{"compound": "tetragonal carbon dioxide", "space_group": "P4₂/mnm", "system": "at 2 GPa", "method": "r2SCAN+rVV10", "volume [Å³/atom]": 12, "experiment": "CO2 (Pa-3) at ambient pressure: volume = 14.82 Å³/atom (150 K, diffraction)"}